Calculated properties

TaRe2C [#139], (110) facet / r²SCAN / vacuum work function 4.72 eV
ZnVN2 [Pna21], j: 0.3, double counting: following, bands: pbesol, kelvin: 600 / PBEsol+DMFT at 600 K with J = 0.3 eV, paramagnetic / paramagnetic DMFT band gap 0.0 eV / DMFT quasiparticle mass enhancement m*/m_b 1.70 / coefficient of the T-linear electronic heat capacity per formula unit in DMFT 23.9 mJ/(mol K²) / largest persistent on-site moment along one axis in the paramagnetic DMFT solution 0.60 μB / largest unscreened (instantaneous) local moment along one axis within DMFT 1.60 μB
MnWO4 [#8] / BEEF-vdW / E_f -1.96 eV per atom; vs experimental value: MnWO4 (P2/c): formation enthalpy -1305 kJ/mol (powder, 298.15 K)
Ge2Te [#194] / r2SCAN+rVV10 / E_f 0.23 eV per atom
MgMn3O4 [#215] / HSE / calculated E_g 2.17 eV
BiCuInSe4 [#166] / r2SCAN+rVV10 / E_f -0.44 eV per atom
Y2MoFe3 [R-3m] / r²SCAN / modulus of rigidity (G) 43 GPa / Young modulus 113 GPa
SrCuF6 [#2] / r²SCAN / ρ_calc 4.54 g/cm³ / energy above the lowest-energy combination of other phases -5 meV per atom / atomisation energy per atom 3.80 eV per atom
Ti2Co12P7 [#174] / r²SCAN / E_f -0.65 eV per atom
wurtzite GaN [P63mc] / HSE / calculated E_g 3.25 eV; vs experimental value: band gap 3.4 eV (bulk)
Co3Si [#63], element: Si, hole: whole / r2SCAN, with a whole hole / σ_abs at the first Si K-edge XAS peak (FCH) 0.197 Mb
Zn2In2Se5 [P21] / r2SCAN+rVV10 / total magnetic moment per atom 0.00 Bohr magnetons per atom